First-principles data

formula; symmetry; case; method; remark; calculated band gap E_g [eV]; measured
Hf3MoIr2; Cmmm; -; MS2; -; 0.00; -
ZrTl2F6; P-3m1; -; GGA-PBEsol; -; 4.81; -
HInSe2; R3m; -; HSE06; -; 1.96; -
TiZrNb2N4; P3m1; -; HSE06; -; 0.00; -
Y3La; Pm-3m; -; GGA-PBEsol; -; 0.00; -
MgSiO3 post-perovskite; Cmcm; +2% uniaxial strain along [010], other dimensions held; DD-r²SCANH; -; 8.73; unstrained MgSiO3 (enstatite, Pbca): band gap = 8.8 eV (300 K, normal-incidence specular reflectance)
Al5P2AsBi2; I-4m2; -; GW (G0W0@r²SCAN); -; 1.08; -
IrTl4O4; C2/m; -; GGA-PBEsol; doubtful: two programs disagree under PBEsol; 0.00; -
ordered Sc0.75Al0.25N; Cmmm; -; LDA; -; 0.15; -
rock-salt SrO; -; ε_[111] = -1.6%, uniaxial; M05; -; 6.03; unstrained SrO (Fm-3m): band gap = 5.8 eV
SnCuNi2; P6_3/mmc; -; HSE06; -; 0.00; -
TaWSSe3; P3m1; -; HSE12s; -; 0.00; -
ZnHgMg2Te2S2; Fmm2; -; M06-2X; -; 3.92; -
BiCaAsO6; P312; ε_biax = +0.5% in the (11-20) plane; LDA; -; 1.57; -
HfCuSn; P63mc; -; r²SCAN+SOC; -; 0.00; -
Al2CS; I-42d; -; GGA-PBEsol; -; 1.56; -
B3As2Sb; I-4m2; ε_biax = -2% in the (001) plane; HSE06; -; 1.26; -
BaCaCdAs2; Cmc21; on the lattice of BaCaCdSb2; GW (G0W0@r²SCAN); -; 0.75; -
AlInPAs; P3m1; under uniaxial strain of -4.5% in the [1-100] direction, other dimensions fixed; HSE06; -; 1.79; -
ZnCdNa2P2; P-6m2; -; TASK; -; 1.38; -
rhombohedral WS2; -; -; r²SCAN+rVV10; -; 1.16; optical gap = 2.07 eV (3R)
cubic perovskite MgCsCl3; -; -; DD-RSH-CAM; -; 7.28; MgCsCl3 (P63/mmc): band gap = 8.5 eV
SnCuLiMgS4; I-4; -; GGA-PBEsol; -; 0.98; -
ZnFr4P2; R-3m; -; HSE06; -; 0.89; -